BaSr₃Ti₄O₁₂ [#38]; DFT (PBEsol); V/N: 12.1 Å³/atom
HfZr₂Ni₄Ge₄ [#71], -0.5% [100] uniaxial strain; HSE06 hybrid DFT; V/N: 14.8 Å³/atom
K₂NaZnF₆ [#87]; TM (remark: doubtful); V/N: 14.0 Å³/atom
TiRuSi [Pnma], -1% uniaxial strain along [010]; r²SCAN+D3(BJ); V/N: 14.2 Å³/atom; vs experiment: unstrained TiRuSi (Ima2): volume = 14.16 Å³/atom (diffraction)